Computed values

1. Tl$_{2}$LiFeF$_{6}$ (P$\bar{3}$m1): DFT (r2SCAN) (remark: doubtful: it includes the strain energy of another functional's geometry) formation energy -2.45 eV/atom
2. HfTa$_{2}$NbN$_{4}$ (Cmmm), pressurized to 1.5 GPa: DFT-PBE longest distance from Nb to its first shell of neighbours 2.238 Å, change in volume -0.482 %
3. ordered MoS$_{0.25}$Se$_{1.75}$ (P3m1): HSE06@PBE computed band gap 1.03 eV
4. ordered GaAs$_{0.6}$Sb$_{0.4}$ (Cm): DFT-PBEsol lattice constant a 13.70 Å, lattice constant b 4.139 Å, lattice constant c 10.11 Å, density 5.444 g/cm³, mean distance to the nearest neighbour 2.487 Å, β of the conventional cell 119.6 °
5. silver indium sulfide (Ama2): DFT-PBEsol volume 24.0 Å³/atom; vs experiment: AgInS2 (R-3m): volume = 19.76 Å³/atom (diffraction)
6. CuAlTi$_{2}$O$_{6}$ (R3), under biaxial strain of +1.2% in the (0001) plane: DFT-PBEsol lowest optical phonon at the zone centre (negative if imaginary) 78.55 cm⁻¹
7. ordered YSc$_{0.5}$In$_{0.5}$N$_{2}$ (Cm), under biaxial strain of +1% in the (001) plane: DFT-PBEsol longest distance from In to its first shell of neighbours 2.497 Å, strain normal to the (001) plane -0.777 %
8. ZrNbSe$_{2}$Te$_{2}$, ultrathin sheet: DFT-PBEsol computed band gap 0.00 eV
9. ordered Ge$_{0.5}$Si$_{0.5}$O$_{2}$ (C2): DFT-PBE volume 16.1 Å³/atom
10. ordered GaP$_{0.5}$As$_{0.5}$ (R3m), at the lattice parameters of In$_{2}$PAs: mBJ (remark: doubtful: the gap is so narrow that the bands may be crossed or inverted) computed smallest direct gap 0.138 eV; vs experiment: GaP0.5As0.5 (alloy, F-43m): smallest direct gap = 2.04 eV (polycrystal, 1e+17 carriers per cm³, 300 K, electroreflectance)
11. WAl (Cmmm): r2SCAN+rVV10 density of states within about 0.2 eV of the Fermi level 0.426 states/eV per atom, mean Fermi velocity 7.658 10⁵ m/s
12. Janus SnSSe (P3m1): PET-OMat-S+D3(BJ) (machine-learned potential) formation energy -0.45 eV/atom
13. CoAl2O4 (Fd-3m), +3.6% biaxial strain in the (001) plane: DFT (r2SCAN) largest spin moment on one atom 2.462 μB, energy relative to the unstrained cell 19.46 meV/atom, mean in-plane stress, positive in tension 8.963 GPa; vs experiment: unstrained CoAl2O4 (spinel, Fd-3m): ordered moment = 2.4 μB (powder, for Co, 1.6 K, zero-field 59Co NMR with measured hyperfine coupling)
14. Ag$_{2}$LiScCl$_{6}$ (Fm$\bar{3}$m), pressurized to 4.5 GPa: hybrid DFT (HSE06) computed smallest direct gap 3.162 eV
15. PbSiC2 (P3m1), -0.5% biaxial strain in the (10-10) plane: DFT-PBE (remark: doubtful) static dielectric constant 15.2
16. SiGe (P-3m1), +3% biaxial strain in the (0001) plane: Tersoff (force field) lowest optical phonon at the zone centre (negative if imaginary) 57.63 cm⁻¹
17. Cu$_{2}$ZnSnSSe$_{3}$ (Cm), under biaxial strain of +1% in the (001) plane: PET-OMat-S (machine-learned potential) volume 23.1 Å³/atom
18. ZrWGe (P3m1): DFT (LDA) density of states within about 0.2 eV of the Fermi level 0.546 states/eV per atom, mean Fermi velocity 3.674 10⁵ m/s
19. rutile WO2 (P42/mnm), +2.4% biaxial strain in the (001) plane: DFT-PBE volume 11.5 Å³/atom; vs experiment: unstrained WO2 (P21/c): volume = 11.09 Å³/atom (diffraction)
20. PdMoTe$_{4}$ (P$\bar{3}$m1): DFT (LDA) volume 24.5 Å³/atom
21. ZrTiSe4 (P2/m), -3% biaxial strain in the (100) plane: PBE+D3(BJ) lattice constant a 6.015 Å, lattice constant b 3.505 Å, lattice constant c 6.077 Å, density 5.898 g/cm³, mean distance to the nearest neighbour 2.568 Å, shortest distance from Zr to its first shell of neighbours 2.635 Å
22. K$_{3}$BiCl$_{6}$ (Fm$\bar{3}$m): rSCAN computed smallest direct gap 4.469 eV
23. gold(I) iodide (P4$_{2}$/ncm), under biaxial strain of +3% in the (001) plane: PBEsol+D3(BJ) computed band gap 1.63 eV
24. PdMnBO4 (Pnma): PBE+U formation energy -1.89 eV/atom
25. ZrMo$_{2}$ Laves phase: DFT-PBEsol density of states within about 0.2 eV of the Fermi level 0.545 states/eV per atom
26. TeSeMoO9 (Amm2): DFT-PBE computed band gap 0.00 eV
27. ScNbPb$_{4}$ (I422): DFT-PBEsol computed band gap 0.00 eV
28. BaInCrF$_{7}$ (C2/c): DFT (r2SCAN) net magnetic moment 0.00 μB/atom
29. HfPtS$_{4}$ (P2/m), +1.6% (001) biaxial strain, out-of-plane dimension fixed: PBE+D3(BJ) computed smallest direct gap 0.959 eV
30. γ-lanthanum: PET-OMat-S (machine-learned potential) energy relative to the hcp structure 107.9 meV/atom
31. InGaSSe, sheet: DFT-PBE (remark: doubtful) electron affinity 3.88 eV
32. B2 CoFe (Pm-3m): DFT-PBEsol density 8.685 g/cm³, mean distance to the nearest neighbour 2.425 Å, lattice constant a 2.800 Å, mean distance from the Co site to its 8 nearest neighbours 2.425 Å; vs experiment: density = 8.2 g/cm³ (wairauite), a = 2.85 Å (simple cubic)